Calculations on V3Ag2 (Fmmm) with N12 yield a computed bandgap energy of 0.00 eV.
Calculations on iron gallium sulfide (Fe2Ga2S5) (P-3m1, no. 164) (-1.2% uniaxial strain along [11-20]) with r2SCAN+rVV10 (remark: not the ground state) yield a computed bandgap energy of 0.33 eV.
Calculations on WRe3S6Te2 (P3m1) with r2SCAN+rVV10 yield a computed bandgap energy of 0.00 eV.
With MS2, we obtain for W2B (I4/mcm) (+1.5% biaxial strain in the (110) plane) a computed bandgap energy of 0.00 eV. When unstrained W2B (I4/mcm) is measured, the band gap is 0 eV (a metal, no gap).
With HSE06, we obtain for barium magnesium oxide (BaMgO2) (P4/mmm, no. 123) a computed bandgap energy of 1.37 eV.
With DD-r2SCANH, we obtain for Nb1 O10 P2 Sb1 (P4mm, no. 99) a computed bandgap energy of 4.56 eV.
Calculations on Pb3SnSe3Te (R3m) with LDA yield a computed bandgap energy of 0.20 eV.
With PBEsol, we obtain for NaLa2TaO6 (P21/c) (+2.25% shear strain between [010] and [100]) a computed bandgap energy of 4.01 eV.
Calculations on chalcopyrite MgSiP2 (-2.25% uniaxial strain along [001], other dimensions held) with WC yield a computed bandgap energy of 1.04 eV. Experiment gives unstrained MgSiP2 (chalcopyrite, I-42d) a band gap of 2.34 eV (UV-vis-NIR transmittance).
With PBEsol+DMFT, we obtain for calcium palladium copper nitride (Ca2PdCuN2) (Pmmm, no. 47) a computed bandgap energy of 0.00 eV.
Calculations on As1 Ba2 P1 S6 (R3, no. 146) with rVV10 yield a computed bandgap energy of 1.42 eV.
Calculations on C3 Cd3 Se1 (P-6m2, no. 187) with revTPSS yield a computed bandgap energy of 0.00 eV.